SCAN run on ordered Ge0.5Si0.5O2 [F-43m, #216] finished: mean electron mass = 0.49 electron masses
MACE-MPA-0+D3(BJ) (machine-learned potential) run on bismuth(III) selenide [C2/c, #15] finished: volume = 27.8 Å³ per atom [lab value: Bi2Se3 (R-3m): volume = 28.38 Å³/atom (diffraction)]
SevenNet-0 (machine-learned potential) run on Ti2AgCu3 [P3m1] finished: elastic constant C44 = 28.54 GPa, Poisson's ratio (Hill average) = 0.452
PBE+D3(BJ) run on Al2B4N5P [Amm2] finished: hole mass (harmonic mean over directions) = 1.139 m_e